Crystal & Symmetry & System & Method & Result & measured \\
\hline
ordered ZrSe$_{1.6}$Te$_{0.4}$ & P3m1 & (0001) in-plane biaxial strain of -3%, no out-of-plane cell relaxation & rev-vdW-DF2 & N(E) within ~0.4 eV of E$_{F}$ 0.261 states/eV per atom; strain energy per atom 17.27 meV per atom; mean in-plane stress (negative in compression) -3.885 GPa & - \\
alpha-MnMoO4-type chromium(III) vanadate & C2/m & at 4.5 GPa & r2SCAN+rVV10 & maximum local spin moment 2.753 μ_B & CrVO4 (Cmcm) at ambient pressure: ordered moment = 2.1 μB (powder, for Cr, 4.2 K, low-resolution neutron diffraction) \\